- cadmium cyanamide (CdCN<sub>2</sub>) in I-42d, +0.75% isotropic strain within the (100) plane: GGA-PBEsol volume 17 Å³ per atom; vs observed: unstrained CdCN2 (R-3m): volume 13.10 Å³/atom (diffraction)